crystal & symmetry & case & functional & calculated energy band gap [eV] & experimental value \\
\hline
NaCl-type CaTe & - & structure relaxed with r2SCAN+rVV10 & r²SCAN+rVV10's gap plus its shift to 300 K, by r²SCAN's harmonic phonons, and in part a learned potential's expansion of a structure that it relaxed and DFT didn't & 1.81 & optical gap 4.1 eV \\
cubic KTaO$_3$ & - & based on the r2SCAN crystal structure & G₀W₀@HSE06 & 4.26 & band gap 3.5 eV (perovskite, approximate) \\
Na$_2$Zn$_3$(SeO$_3$)$_4$ & C2/c & - & r²SCANh & 4.97 & - \\
beta-CdTeO$_3$ & Pnma & - & r²SCAN, corrected for spin-orbit coupling & 3.04 & CdTeO3 (phase not stated): band gap 3.9 eV (direct) \\